Computed values

Crystal; Symmetry; Case; Method; Remark; Result; experiment
Hf2ZrSe6; P-31m; sheet, 4 layers; PBE0@PBE; -; theoretical band gap 1.73 eV; -
gamma-InSe; R3m; Zn substituting for In (site 1 of 2), 1 in 14; PBE+D3(BJ); doubtful; substitution energy 0.53 eV; -
2H delafossite copper gallium oxide; -; -; B3LYP+D4; -; theoretical band gap 3.06 eV; CuGaO2 (phase not stated): optical gap 3.6 eV (direct absorption edge, at F and L points)
TiCrO4; Pmn21, no. 31; (100) slab, 8.7 Å film; PBEsol; -; IP 5.33 eV; -
Sr2Cu6P5; I4/mmm; (101) surface, 8.1 Å film; PBE; -; surface formation energy 0.75 J m-2; -
Ga4AlSb5; Cm, no. 8; -; PBE; -; "a-axis lattice constant 7.623 angstrom; cell parameter along the b axis 4.401 angstrom; c-axis lattice parameter 18.12 angstrom"; -
CoNiBr4; C2/m, no. 12; 2D sheet, 1 layer; rev-vdW-DF2; -; magnetization M 0.81 μB per atom; -
W2Se3Te; Cm, no. 8; Ta atom occupying a W lattice site (Ta(W)) (site 1 of 3), 1 in 8; rVV10; -; "a-axis lattice constant 6.858 angstrom; cell parameter along the b axis 26.96 angstrom; c-axis lattice parameter 3.435 angstrom; avg. dopant–NN distance (6 neighbors) 2.613 angstrom; ΔV/V (per-atom volumes) 0.532 %"; -
Ca2SeTe; R-3m; (11-20) surface, 8.7 Å film; PBE; -; "mean nearest-neighbour distance 2.921 angstrom; slab thickness between the outermost nuclei 7.044 angstrom; minimum interatomic distance 2.866 angstrom"; -
zinc-blende CdTe; F-43m; (110) surface, 13.8 Å film; PW91; -; EA 4.04 eV; CdTe (zinc blende, F-43m): electron affinity 4.3 eV
marcasite-type RuSb2; Pnnm; neutral Ru vacancy, 24-atom cell, Sb-rich; PBEsol; -; formation enthalpy 1.06 eV; -
Hf3ZrNb2N6; P3m1, no. 156; neutral Nb vacancy (V(Nb)) (site 1 of 2), 36-atom cell; PBE; -; DOS near E_F (about ±0.4 eV) 0.280 states/eV per atom; -
Rb2LiRhCl6; P-3m1, no. 164; (10-10) slab, 6.0 Å film; PBE0@PBE; -; EA 2.58 eV; -
ferroelectric lithium niobate; -; (11-20) slab, 10.1 Å film; HSE06@PBE; -; theoretical direct gap E_g,dir 5.075 eV; bulk LiNbO3 (R3c): smallest direct gap 3.8 eV (single crystal, optical absorption)
3R-molybdenum disulfide; R3m, no. 160; 2D sheet, 2 layers; HSE06@PBE; doubtful: the step to a band edge, which was taken from another method's bands, may not hold here; EA 3.77 eV; MoS2 (P63/mmc): electron affinity 4 eV
CdZnCl4; P2/m, no. 10; 2D sheet, 2 layers; PBE0@PBE; -; EA 3.18 eV; -
MgPbTi2O6; I4mm, no. 107; -; LDA+U; doubtful: it relaxed to a cell whose proportions differ from the given one's by over 8%; CBM effective mass 0.83 m_e; -
SnSi4C3Ge2; Cm, no. 8; B atom occupying a C lattice site (B(C)) (site 1 of 3), 11.1% B; GFN1-xTB (tight binding); -; DOS near E_F (about ±0.4 eV) 0.195 states/eV per atom; -
zirconium titanate; Pmma, no. 51; -; LDA; doubtful: it includes the strain energy of another functional's geometry; ΔE_f -3.59 eV/atom; ZrTiO4 (orthorhombic alpha-PbO2 type, disordered, Pbcn): formation enthalpy -2015 kJ/mol (powder, 298 K, oxide-melt solution calorimetry with tabulated oxide enthalpies)
InGa2AlO6; R3, no. 146; Si atom occupying a Ga lattice site (Si(Ga)) (site 2 of 2), 1 in 8; PBE; doubtful: it includes the strain energy of another functional's geometry; substitution energy -0.73 eV; -
K2NiF4-type Sr2CrO4; -; (001) slab, 18.8 Å film; PBEsol; -; "mean nearest-neighbour distance 2.081 angstrom; slab thickness between the outermost nuclei 16.43 angstrom; minimum interatomic distance 1.876 angstrom"; -
WMoSe4; Pmmn, no. 59; 2D sheet, 4 layers; PBE+D3(BJ); -; EA 3.97 eV; -
1T-titanium diselenide; -; Al atom occupying a Ti lattice site (Al(Ti)), 1 in 9; PET-OMat-S (machine-learned potential); doubtful: it includes the strain energy of another functional's geometry; substitution energy 1.68 eV; -
IrCo2Ni; -; (100)-oriented film, about 10 Å thick ({100} on the underlying tetragonal axes), with Al for the outermost Co; r²SCAN; doubtful; work function Φ 4.52 eV; -